{"compound": "GeSSe", "space_group": "P-3m1, no. 164", "method": "PBE+D3(BJ)", "near-Fermi-level density of states (DOS, window half-width ≈ 0.4 eV) [states/eV per atom]": 0.218}
{"compound": "GaAlNAs", "space_group": "Pmc21, no. 26", "system": "O_N defect, O doping level: 25%", "method": "PW91", "near-Fermi-level density of states (DOS, window half-width ≈ 0.4 eV) [states/eV per atom]": 0.134}
{"compound": "Mg3Li2Au", "space_group": "P-3m1, no. 164", "system": "V_Mg^0 defect (8-fold site), supercell size: 36 atoms", "method": "PBEsol", "near-Fermi-level density of states (DOS, window half-width ≈ 0.4 eV) [states/eV per atom]": 0.371}
{"compound": "Ti2Cu", "space_group": "I4/mmm, no. 139", "system": "Hf_Ti defect, sublattice concentration 1/18", "method": "optB88-vdW", "near-Fermi-level density of states (DOS, window half-width ≈ 0.4 eV) [states/eV per atom]": 0.837}
{"compound": "SrFeO2", "space_group": "P4/mmm, no. 123", "method": "PBE", "near-Fermi-level density of states (DOS, window half-width ≈ 0.4 eV) [states/eV per atom]": 0.447, "spin polarisation of the electronic states near the Fermi level [%]": -65.24, "maximum site-projected spin moment [μB]": 2.890, "measured": "ordered moment 3.6 μB (for Fe, at 10 K, by neutron diffraction, on a powder)"}
{"compound": "rhombohedral elemental antimony", "method": "LDA", "near-Fermi-level density of states (DOS, window half-width ≈ 0.4 eV) [states/eV per atom]": 0.189}
{"compound": "D019 yttrium trialuminide", "system": "V_Y^0 defect, supercell size: 24 atoms", "method": "LAK", "near-Fermi-level density of states (DOS, window half-width ≈ 0.4 eV) [states/eV per atom]": 0.375}
{"compound": "IrCu6Al", "space_group": "P4/mmm, no. 123", "system": "Au_Ir defect, sublattice concentration 1/4", "method": "LAK", "near-Fermi-level density of states (DOS, window half-width ≈ 0.4 eV) [states/eV per atom]": 0.350}
{"compound": "Fe2Co3Ni3", "space_group": "P-4m2", "system": "Pd substituting for Ni (next to 4 Co, 4 Fe and 4 Ni), 16.7% Pd", "method": "revPBE", "near-Fermi-level density of states (DOS, window half-width ≈ 0.4 eV) [states/eV per atom]": 0.841, "spin polarisation of the electronic states near the Fermi level [%]": -60.21, "total spin moment per cell [μB]": 24.71, "maximum site-projected spin moment [μB]": 2.890}
{"compound": "SbTe2", "space_group": "P-3m1, no. 164", "system": "Sb_Te^0 defect, supercell size: 27 atoms", "method": "WC", "near-Fermi-level density of states (DOS, window half-width ≈ 0.4 eV) [states/eV per atom]": 0.526}
{"compound": "ordered Ge0.25Sn0.75", "space_group": "P2/m, no. 10", "method": "LDA", "near-Fermi-level density of states (DOS, window half-width ≈ 0.4 eV) [states/eV per atom]": 0.126}
{"compound": "In2Bi", "space_group": "P63/mmc", "system": "neutral Bi vacancy, 36-atom cell", "method": "PBE", "near-Fermi-level density of states (DOS, window half-width ≈ 0.4 eV) [states/eV per atom]": 0.459}
{"compound": "D023 ZrAl3", "space_group": "I4/mmm", "system": "Ga substituting for Al (site 2 of 3), 8.33% Ga", "method": "SCAN", "near-Fermi-level density of states (DOS, window half-width ≈ 0.4 eV) [states/eV per atom]": 0.271}
{"compound": "Fe3Sn", "space_group": "Fm-3m, no. 225", "system": "V_Sn^0 defect, supercell size: 32 atoms", "method": "revTPSS", "near-Fermi-level density of states (DOS, window half-width ≈ 0.4 eV) [states/eV per atom]": 0.672, "spin polarisation of the electronic states near the Fermi level [%]": -26.70, "total spin moment per cell [μB]": 56.26, "maximum site-projected spin moment [μB]": 2.688}
{"compound": "Ti2Ga", "space_group": "P63/mmc, no. 194", "system": "Zn_Ga defect, sublattice concentration 1/12", "method": "r2SCAN", "near-Fermi-level density of states (DOS, window half-width ≈ 0.4 eV) [states/eV per atom]": 1.003}
{"compound": "Hf3W3C5", "space_group": "Cm, no. 8", "method": "r2SCAN", "near-Fermi-level density of states (DOS, window half-width ≈ 0.4 eV) [states/eV per atom]": 0.343}